Simulation summary

We ran PBE0 on tetragonal GeO₂ (+2% biaxial (110) strain at constant perpendicular cell length) and found that its calculated minimum direct band gap is 3.785 eV. Experimentally, unstrained GeO2 (rutile, P42/mnm) has a band gap of 4.68 eV. When ordered Sn₀.₁₂₅Si₀.₈₇₅ (#8) is calculated with DFT-LDA, the calculated minimum direct band gap is 0.457 eV. When Ga₂CuAgO₄ (#187) is calculated with r2SCANh, the calculated minimum direct band gap is 2.569 eV. We ran r2SCAN meta-GGA on ScRbK₂I₆ (#146) (in the K₂RbYI₆ lattice) and found that its calculated minimum direct band gap is 2.962 eV. We ran r2SCAN+D3(BJ) on SiSbH (#160) and found that its calculated minimum direct band gap is 2.118 eV. We ran DD-r2SCANH on KB₂BiO₆ (#148) and found that its calculated minimum direct band gap is 5.178 eV. We ran HSE12s on GeS (P3m1) (+2% biaxial strain in the (0001) plane, other dimensions held) and found that its calculated minimum direct band gap is 2.112 eV. In the lab, unstrained GeS (Pnma) shows a smallest direct gap of 1.7 eV (single crystal, 20 K, photoreflectance). When ZnCu₂SiS₂Se₂ (#42) ((001) plane strained biaxially by -3%) is calculated with DD-r2SCANH, the calculated minimum direct band gap is 2.318 eV. We ran HSE06 hybrid DFT on MgHg3ZnTe5 (R3m) and found that its calculated minimum direct band gap is 0.538 eV. When Zn₂Sr₂OSe₂F₂ (#139) is calculated with HSE06 hybrid DFT, the calculated minimum direct band gap is 3.443 eV. We ran HSE06 hybrid DFT on CaBa₂Se₃ (#164) (in the Ba₂CaTe₃ lattice) and found that its calculated minimum direct band gap is 3.046 eV. We ran GW (G0W0 from PBE) on GeI₂ (#166) and found that its calculated minimum direct band gap is 2.792 eV. Measurements on GeI2 (P-3m1) find a band gap of 2.59 eV (optical measurement). We ran r2SCANh on SrH₂PbO₂BrCl (#8) (+3% axial strain in the [100] direction) and found that its calculated minimum direct band gap is 4.378 eV. When SrGeP₂O₈ (#12) is calculated with HSE06 hybrid DFT, the calculated minimum direct band gap is 6.670 eV. We ran ωB97X on CsPbBr3 (R-3c) (+1.5% biaxial strain in the (0001) plane) and found that its calculated minimum direct band gap is 6.641 eV, its energy difference ΔE with respect to the unstrained lattice is 1.692 meV per atom and its average in-plane stress (σ_xx + σ_yy)/2 (tensile > 0) is 0.484 GPa. When Y₄Ba₃O₉ (#148) (in the Ba₃In₄O₉ lattice) is calculated with HSE06 hybrid DFT, the calculated minimum direct band gap is 5.434 eV. As measured, unstrained Y4Ba3O9 (R3) has a band gap of 5.59 eV (powder, diffuse reflectance).